{"compound": "HfWCN", "space_group": "P3m1, #156", "system": "+0.5% axial strain in the [0001] direction", "method": "GGA-PBEsol", "density of electronic states g(E) within roughly 0.2 eV on either side of the Fermi level [states/eV per atom]": 0.376, "Fermi velocity averaged over the Fermi surface [10⁵ m/s]": 3.591, "energy difference ΔE with respect to the unstrained lattice [meV per atom]": 0.575, "tension-positive uniaxial stress [GPa]": 3.700}
{"compound": "GdCu8As2P3", "space_group": "Pmmn", "method": "PBE+U", "unit cell dimension a [Å]": 3.840, "b lattice parameter [Å]": 10.83, "lattice constant c [Å]": 10.25}
{"compound": "rock-salt SnSe", "space_group": "Fm-3m", "system": "-1.2% biaxial strain in the (110) plane", "method": "rSCAN", "mean atomic volume [Å³/atom]": 26.7, "observed": "unstrained SnSe (Fm-3m): volume 27.27 Å³/atom (diffraction)"}
{"compound": "FeB", "space_group": "Cmcm", "method": "GGA-PBE", "density of electronic states g(E) within roughly 0.2 eV on either side of the Fermi level [states/eV per atom]": 0.774, "Fermi velocity averaged over the Fermi surface [10⁵ m/s]": 2.814, "spin polarization around the Fermi energy [%]": -44.25, "maximum spin magnetic moment on a single atom [μ_B]": 1.447, "energy relative to the Pnma phase [meV per atom]": -2.52, "observed": "FeB (Pnma): ordered moment 1.1 μB (for Fe, 4 K, magnetisation)"}
{"compound": "ordered Ga₀.₈Al₀.₂N", "space_group": "R3m, #160", "system": "shear strain of +2.25% between the [1-100] and [0001] directions", "method": "GGA-PBEsol", "avg. NN distance r_NN [Å]": 1.926, "minimum first-shell distance around Al [Å]": 1.889, "maximum distance from Al to its first-shell neighbors [Å]": 1.925}
{"compound": "HgZn₂Sn", "space_group": "F-43m, #216", "system": "at 2 GPa", "method": "WC", "remark": "doubtful", "density of electronic states g(E) within roughly 0.2 eV on either side of the Fermi level [states/eV per atom]": 0.374}
{"compound": "WReO₆", "space_group": "P4/mmm, #123", "system": "at the lattice parameters of WMoO₆", "method": "SCAN", "total density of states (TDOS) at E_F [states/eV per atom]": 0.161}
{"compound": "Mg₄SSeTe₂", "space_group": "P-42m, #111", "method": "GGA-PBEsol", "remark": "doubtful", "harmonic average of the effective mass of holes over crystal directions [m_e]": 0.613}
{"compound": "rock-salt BaS", "space_group": "Fm-3m", "system": "+2% uniaxial strain along [110], other dimensions held", "method": "GGA-PBEsol", "avg. NN distance r_NN [Å]": 3.175, "minimum first-shell distance around S [Å]": 3.175, "maximum distance from S to its first-shell neighbors [Å]": 3.206}
{"compound": "WPt", "space_group": "Pmma, #51", "method": "r2SCAN meta-GGA", "mean atomic volume [Å³/atom]": 15.3}
{"compound": "ScGaAl₂N₄", "space_group": "P-42m, #111", "system": "shear strain of +1.5% between the [001] and [100] directions", "method": "DFT-LDA", "energy difference ΔE with respect to the unstrained lattice [meV per atom]": 0.892, "shear component of the stress tensor [GPa]": 1.680}
{"compound": "Ga₂AlN₃", "space_group": "P3m1, #156", "system": "+2% (0001) biaxial strain", "method": "GGA-PBEsol", "out-of-plane strain normal to (0001) [%]": -0.813}
{"compound": "Zn₂AsI", "space_group": "R3m, #160", "method": "PBE+D3(BJ)", "mean atomic volume [Å³/atom]": 26.9}
{"compound": "beta-TaNO", "space_group": "P21/c", "method": "DFT-LDA", "mean atomic volume [Å³/atom]": 10.4, "observed": "volume 10.66 Å³/atom (diffraction)"}
{"compound": "SnGeCS", "space_group": "R3m, #160", "method": "GGA-PBEsol", "formation energy from the elements [eV per atom]": 0.62}
{"compound": "ordered W₀.₇₅Mo₀.₂₅O₃", "space_group": "P4, #75", "system": "-1% (001) biaxial strain", "method": "GGA-PBEsol", "unit cell dimension a [Å]": 5.187, "lattice constant c [Å]": 7.907, "mass per unit volume [g/cm^3]": 6.551, "avg. NN distance r_NN [Å]": 1.824, "minimum first-shell distance around W [Å]": 1.751, "maximum distance from W to its first-shell neighbors [Å]": 1.900}